First-principles data

crystal & symmetry & measured & functional & result \\
\hline
layered perovskite La$_2$Ti$_2$O$_7$ & P2$_1$ & a = 7.809, b = 5.546, c = 13.014 Å (powder diffraction, on the paper's own axes) & B3LYP & lattice constant a 7.766 Å; lattice constant b 5.668 Å; lattice constant c 13.301 Å; cell angle β 98.40 degrees \\
PrNi5 & P6/mmm & a = 4.948, c = 3.973 Å (CaCu5 type) & r2SCAN & lattice constant a 4.944 Å; lattice constant c 3.927 Å \\
monoclinic MoO$_2$ & - & a = 5.618, b = 4.867, c = 5.637 Å (monoclinic, powder XRD, on the paper's own axes) & PBEsol & lattice constant a 5.531 Å; lattice constant b 4.857 Å; lattice constant c 5.616 Å; cell angle β 120.32 degrees \\
YPtSb & F$\bar{4}$3m & a = 6.532 Å (powder) & r2SCAN+D3 & lattice constant a 6.551 Å \\
α-CaB$_4$O$_7$ & - & - & optB86b-vdW & lattice constant a 7.788 Å; lattice constant b 9.898 Å; lattice constant c 14.425 Å; cell angle β 121.68 degrees \\
pyrite-type RhSe$_2$ & - & a = 5.964 Å (C2) & AM05 & lattice constant a 5.984 Å \\
SrCu$_2$O$_2$ & I4$_1$/amd & a = 5.469, c = 9.826 Å (powder) & r2SCAN0 & lattice constant a 5.435 Å; lattice constant c 9.801 Å \\
Cu$_2$NiSn & Fm$\bar{3}$m & a = 5.984 Å (D0_3) & HSEsol & lattice constant a 5.961 Å \\
M'-YTaO4 & P2/c & a = 5.108 Å (powder XRD, on the paper's own axes) & optB86b-vdW & lattice constant a 5.123 Å; lattice constant b 5.449 Å; lattice constant c 5.314 Å; cell angle β 96.59 degrees \\
AgPd(IO3)3 & P-1 & - & optB86b-vdW & lattice constant a 7.145 Å; lattice constant b 8.097 Å; lattice constant c 8.504 Å; cell angle α 63.59 degrees; cell angle β 76.03 degrees; cell angle γ 82.53 degrees \\
gray As & R-3m & a = 3.76, c = 10.548 Å (trigonal) & r2SCAN+rVV10 & lattice constant a 3.760 Å; lattice constant c 10.750 Å \\
Fe2MnSi & Fm-3m & a = 5.663 Å (L21, 298 K) & r2SCAN & lattice constant a 5.570 Å \\